DFT results

Task: estimate the PBE result for CsBaBr2Cl in Pnma.
Answer: crystallographic density Dx 3.77 g cm⁻³, formation energy ΔEcp relative to the most competing phases 19 meV atom⁻¹ and cohesive energy (E_coh) 3.53 eV atom⁻¹

Task: estimate the PBE result for Al3Co2Li5 in P4/mmm.
Answer: calculated energy band gap 0.0 eV

Task: estimate the r2SCAN result for GdNiBi in F-43m.
Answer: negative of the reaction energy for N2 uptake 2.76 eV per molecule and gravimetric N2 uptake in the first step 3.3 %

Task: estimate the HSE06 with spin-orbit coupling result for BaPbSiO3(SeO3) in P1.
Answer: HSE06+SOC band gap 4.62 eV, valence-band-edge spin splitting calculated with HSE06 3 meV, VBM Rashba splitting coefficient calculated with HSE06 0.09 eV Å, fraction of the valence-band-edge spin texture along a single axis (HSE06) 99 %, overall single-axis fraction of the VBM spin texture (HSE06) 99 % and spin splitting at the bottom of the conduction band with the HSE06 hybrid functional 42 meV

Task: estimate the HSE06 result for BrCsINa in P4/nmm.
Answer: formation enthalpy -1.7 eV atom⁻¹

Q: What does r2SCAN give for B2BaO6Zr in R-3m?
A: The formation enthalpy is -3.2 eV atom⁻¹.

Task: estimate the r2SCAN result for KRuO3 in Pn-3.
Answer: net magnetic moment μ 0.0 μB/atom

Q: What does r2SCAN give for Ce2Co3Si5 in Ibam?
A: The formation enthalpy is -0.7 eV atom⁻¹.

Task: estimate the r²SCAN+rVV10 result for K2HfF6 in Fm-3m.
Answer: compression modulus 21 GPa

Task: estimate the HSE06 result for Cl2NbO in C2.
Answer: calculated smallest direct gap 1.93 eV

Q: What does HSEsol give for BBe2PS6 in C2?
A: The calculated energy band gap is 2.4 eV.

Task: estimate the the RPA on the volume (on PBEsol's orbitals) result for CaSO4·2H2O gypsum.
Answer: RPA equilibrium volume 10.29 Å³/atom
In the lab, CaSO4·2H2O (C2/c) shows a volume of 10.32 Å³/atom (320 K, diffraction).

Q: What does r²SCAN with independent particles and G0W0's gap, at long wavelengths give for Rb2Li2SnO4 in P-1 (gap: G0W0, wavelength: 589, thickness: 500)?
A: The static refractive index in the independent-particle approximation is 1.65 and the long-wavelength birefringence in the independent-particle approximation is 0.054.

Task: estimate the r2SCAN result for LaPdSb2 in P4/nmm.
Answer: calculated energy band gap 0.0 eV

Q: What does HSE06 give for Cu6NbS8Ta in P-4m2?
A: The formation enthalpy is -0.8 eV atom⁻¹.

Q: What does r2SCAN give for B6Co13Ni10 in Fm-3m?
A: The formation enthalpy is -0.1 eV atom⁻¹.

Q: What does HSE06+D3 give for BaBiClO2 in Cmcm?
A: The net magnetic moment μ is 0.0 μB/atom.

Q: What does HSE06 give for BBeCuSe3 in C222 (nonmagnetic calculation)?
A: The calculated energy band gap is 2.1 eV.

Q: What does r²SCAN+U give for CaV4O9 in P4/n?
A: The crystallographic density Dx is 3.73 g cm⁻³ and the formation energy ΔEcp relative to the most competing phases is 6 meV atom⁻¹.

Task: estimate the PBE result for Cu4Dy4K2S9 in C2/m.
Answer: mean atomic volume 22 Å³/atom
In the lab, it shows a volume of 21.20 Å³/atom (diffraction).

Task: estimate the r²SCAN+rVV10 result for KGaSe2 in I-42d.
Answer: formation enthalpy -1.1 eV atom⁻¹

Q: What does HSE06 give for lanarkite (O5Pb2S)?
A: The calculated energy band gap is 4.2 eV.

Task: estimate the r²SCAN+rVV10 result for F3ORu in I4/m.
Answer: largest local moment 1.18 Bohr magnetons, μ0M 0.00 T and energetic preference for ferromagnetism over the lowest-lying alternative ordering -234 meV per magnetic atom

Q: What does PBE give for Na4VO4Cl in P-1?
A: The crystallographic density Dx is 2.54 g cm⁻³, the formation energy ΔEcp relative to the most competing phases is 33 meV atom⁻¹ and the cohesive energy (E_coh) is 4.44 eV atom⁻¹.

Task: estimate the r2SCAN result for LaAuCd in P-62m.
Answer: formation enthalpy -0.7 eV atom⁻¹

Q: What does r²SCAN+U give for CoKO2 in Ima2?
A: The calculated energy band gap is 1.4 eV.

Task: estimate the r2SCAN result for Ag2C6Cu2N6Ra in Immm.
Answer: mean atomic volume 20 Å³/atom

Task: estimate the PBE result for Cl6Cs2Mn in Fm-3m.
Answer: largest local moment 2.75 Bohr magnetons, μ0M 0.00 T and energetic preference for ferromagnetism over the lowest-lying alternative ordering -1 meV per magnetic atom

Q: What does r2SCAN give for CsF7Sb2 in Fmm2?
A: The formation enthalpy is -2.6 eV atom⁻¹.

Task: estimate the HSE06 result for Tb5O4(SeO3)2Cl3 in C2/m.
Answer: formation enthalpy -2.7 eV atom⁻¹

Task: estimate the rev-vdW-DF2 result for PdIF in I4mm.
Answer: net magnetic moment μ 0.0 μB/atom

Q: What does r²SCAN+rVV10 give for RaRbSb4Zn2 in P4mm?
A: The mean atomic volume is 32 Å³/atom.